Crystal & Space group & System & Functional & Remark & Result & experiment \\
\hline
ZnAl2O4 spinel & Fd-3m & - & DFT (PBEsol) & without LO-TO splitting & highest zone-center phonon frequency 755 cm⁻¹ & highest zone-centre phonon = 758 cm⁻¹ (single crystal, Raman) \\
wurtzite cadmium(II) selenide & P63mc, no. 186 & - & PET-OMat-S (machine-learned potential) & - & volume 30 Å³ per atom & volume = 28.05 Å³/atom (diffraction) \\
ordered Ca2Ta0.5Nb0.5N3 & C2, no. 5 & - & optB88-vdW & - & formation energy -1.5 eV per atom & - \\
ordered Sn0.5Si0.5PbO4 & C2/m, no. 12 & - & DFT (r2SCAN) & - & bulk modulus 181 GPa & - \\
Ga4GeP2Se & I-42m, no. 121 & - & DFT (PBEsol) & without LO-TO splitting & highest zone-center phonon frequency 343 cm⁻¹ & - \\
YAlO3 (yttrium monoaluminate) & R-3c, no. 167 & -1.2% (0001) biaxial strain & hybrid DFT (HSE06) & - & calculated smallest direct gap 6.932 eV; energy relative to the unstrained cell 5.066 meV/atom; mean in-plane stress, positive in tension -6.507 GPa & - \\
ordered Ga0.5Al0.5As0.5Sb0.5 & Pmc21, no. 26 & +1% (100) biaxial strain & hybrid DFT (HSE06) & - & calculated band gap 0.8 eV & - \\
Pt2Cu3 intermetallic & R-3m, no. 166 & - & SevenNet-l3i5 (machine-learned potential) & without LO-TO splitting & highest zone-center phonon frequency 254 cm⁻¹ & - \\